Simulation summary

At the GFN1-xTB (tight binding) level, SnSi11 [No. 115] (under biaxial strain of +2% in the (001) plane) (remark: without LO-TO splitting) shows a highest optical phonon frequency at Γ of 443 1/cm. At the GFN1-xTB (tight binding) level, a sheet of WS2 (+4.5% uniaxial strain along a shortest lattice vector) (remark: without LO-TO splitting) shows a highest optical phonon frequency at Γ of 439 1/cm. At the PET-MAD-S 1.6 (machine-learned potential) level, In4S3Se3 [No. 155] (remark: without LO-TO splitting) shows a highest optical phonon frequency at Γ of 292 1/cm. At the vdW-DF-cx level, NbZrCN [No. 123] (-1% [001] uniaxial strain) (remark: without LO-TO splitting) shows a highest optical phonon frequency at Γ of 594 1/cm. At the PET-OMAD-S (machine-learned potential) level, PbZnAg4La2 [No. 166] (remark: without LO-TO splitting) shows a highest optical phonon frequency at Γ of 158 1/cm. At the MACE-MPA-0 (machine-learned potential) level, SnZrNbO6 [No. 156] (remark: without LO-TO splitting) shows a highest optical phonon frequency at Γ of 609 1/cm. According to PET-OMat-S (machine-learned potential), SnWO5 [Amm2] (remark: without LO-TO splitting) has a highest optical phonon frequency at Γ of 863 1/cm. According to DFT (PBE), LaYS3 (lanthanum yttrium sulfide) [No. 156] (+3.6% [0001] uniaxial strain, lateral dimensions fixed) (remark: without LO-TO splitting) has a highest optical phonon frequency at Γ of 272 1/cm. At the MACE-MPA-0 (machine-learned potential) level, AlCuAg [No. 44] (remark: doubtful; without LO-TO splitting) shows a highest optical phonon frequency at Γ of 230 1/cm. At the WC level, ZnHgS2 [No. 186] (+2.4% [11-20] uniaxial strain) (remark: without LO-TO splitting) shows a highest optical phonon frequency at Γ of 336 1/cm. According to MACE-MPA-0 (machine-learned potential), ZrSn2SiO6 [No. 38] (remark: without LO-TO splitting) has a highest optical phonon frequency at Γ of 866 1/cm. At the DFT (PBE) level, ferroelectric orthorhombic zirconium(IV) oxide (remark: without LO-TO splitting) shows a highest optical phonon frequency at Γ of 698 1/cm. Experiment gives ZrO2 (monoclinic, P21/c) a highest zone-centre phonon of 757 cm⁻¹ (highest Raman-active mode, Raman spectroscopy). At the MACE-MPA-0 (machine-learned potential) level, HfGeO4 [R-3m] (remark: without LO-TO splitting) shows a highest optical phonon frequency at Γ of 573 1/cm. At the vdW-DF-cx level, LiSbTe2 [No. 164] (-3% [0001] uniaxial strain) (remark: without LO-TO splitting) shows a highest optical phonon frequency at Γ of 289 1/cm. According to PET-OMAD-S (machine-learned potential), Hg3S2Se [No. 156] (under an applied pressure of 2 GPa) (remark: without LO-TO splitting) has a highest optical phonon frequency at Γ of 283 1/cm. According to DFT (PBEsol), AlGaInP3 [No. 156] (remark: without LO-TO splitting) has a highest optical phonon frequency at Γ of 430 1/cm. According to MACE-MPA-0+D3(BJ) (machine-learned potential), SnGeSi2O8 [Cmm2] (remark: without LO-TO splitting) has a highest optical phonon frequency at Γ of 891 1/cm. At the rigid-ion Morse (force field) level, SnMgSi2O7 [No. 5] (remark: without LO-TO splitting) shows a highest optical phonon frequency at Γ of 1002 1/cm. According to SevenNet-l3i5 (machine-learned potential), hexagonal trisodium phosphide [No. 194] (remark: without LO-TO splitting) has a highest optical phonon frequency at Γ of 222 1/cm. At the r2SCAN meta-GGA level, Cd2MgSSe2 [No. 164] (keeping the MgPb2SSe2 lattice) (remark: without LO-TO splitting) shows a highest optical phonon frequency at Γ of 232 1/cm. At the PBE+D3(BJ) level, Mo2Ta2O11 [No. 166] (under an applied pressure of 2 GPa) (remark: without LO-TO splitting) shows a highest optical phonon frequency at Γ of 1041 1/cm. According to vdW-DF-cx, RuSi2 [No. 225] (keeping the NiSi2 lattice) (remark: without LO-TO splitting) has a highest optical phonon frequency at Γ of 357 1/cm. At the DFT (PBEsol) level, cubic lead(II) zirconate [No. 221] (under an applied pressure of 6 GPa) (remark: without LO-TO splitting) shows a highest optical phonon frequency at Γ of 604 1/cm. According to MACE-MPA-0 (machine-learned potential), Co3Pd2 [C2/m] (remark: without LO-TO splitting) has a highest optical phonon frequency at Γ of 207 1/cm. According to Stillinger-Weber (force field), wurtzite zinc monosulfide (under biaxial strain of -2% in the (0001) plane) (remark: without LO-TO splitting) has a highest optical phonon frequency at Γ of 483 1/cm. In the lab, unstrained ZnS (F-43m) shows a highest zone-centre phonon of 278 cm⁻¹ (at 16 K, by Raman scattering). According to PET-MAD-S 1.6 (machine-learned potential), OsPb [P213] (remark: without LO-TO splitting) has a highest optical phonon frequency at Γ of 171 1/cm. According to MACE-MPA-0 (machine-learned potential), CsCl-type CdTm [No. 221] (remark: without LO-TO splitting) has a highest optical phonon frequency at Γ of 101 1/cm. According to DFT (PBEsol), NiAs-type CuSn (+0.5% [0001] uniaxial strain) (remark: without LO-TO splitting) has a highest optical phonon frequency at Γ of 232 1/cm. At the SevenNet-0 (machine-learned potential) level, NiMo [P-6m2] (remark: without LO-TO splitting) shows a highest optical phonon frequency at Γ of 226 1/cm. At the DFT (PBEsol) level, GaInNa2 [No. 216] (remark: without LO-TO splitting) shows a highest optical phonon frequency at Γ of 185 1/cm. At the PET-OMat-S (machine-learned potential) level, Ga2AlSb3 [P3m1] (remark: without LO-TO splitting) shows a highest optical phonon frequency at Γ of 311 1/cm. According to DFT (PBEsol), NaSrP [P-62m] (+1% biaxial strain in the (0001) plane) (remark: without LO-TO splitting) has a highest optical phonon frequency at Γ of 250 1/cm.